DFT results

formula	space group	system	measured	method	remark	result
L12-ordered CoPt$_3$	-	Pb$_{\mathrm{Pt}}$, 1/24 substitution	-	HSE06	-	N(E) within ~0.4 eV of E$_F$ 0.494 states/eV per atom; spin polarization P close to the Fermi level -4.66 %; total magnetic moment per cell 25.83 Bohr magnetons; max. atomic spin moment m$_s$ 2.519 Bohr magnetons
ilmenite-type ZnSnO$_3$	R$\bar{3}$	Nb$_{\mathrm{Zn}}$, 1/8 substitution	undoped ZnSnO3 (R-3): band gap = 3.7 eV (powder, optical absorption)	LDA	-	theoretical largest eigenvalue gap in the neighborhood of the Fermi level 1.038 eV; theoretical HOMO-LUMO gap 0.000 eV
orthorhombic MgHg$_2$SSe$_2$	Cmc2$_1$	(010)-oriented surface, 7.3-Å-thick slab	-	r²SCAN	-	IP 5.97 eV
hexagonal Ni$_6$InSb	P$\bar{6}$m2	V$_{\mathrm{Ni}}^{×}$ (site 1 of 2), supercell of 24 atoms	-	rMS-RPBEl	-	N(E) within ~0.4 eV of E$_F$ 0.917 states/eV per atom
cubic MoMnIrSi	F$\bar{4}$3m	-	-	PBEsol	without LO-TO splitting	highest Γ-point phonon frequency 309 1/cm
trigonal RhPd	P3m1	(11$\bar{2}$0)-oriented surface, 8.1-Å-thick slab	-	r²SCAN	-	E$_{vac}$ − E$_F$ 4.64 eV
monoclinic MgAu$_2$O$_4$	C2/c	-	-	DD-r²SCANH	-	theoretical largest eigenvalue gap in the neighborhood of the Fermi level 3.035 eV; theoretical HOMO-LUMO gap 3.035 eV
tetragonal UPTe	I4/mmm	Se$_{\mathrm{P}}$, 1/10 substitution	-	BEEF-vdW	doubtful: it includes the strain energy of another functional's geometry	substitution energy E$_{sub}$ -0.31 eV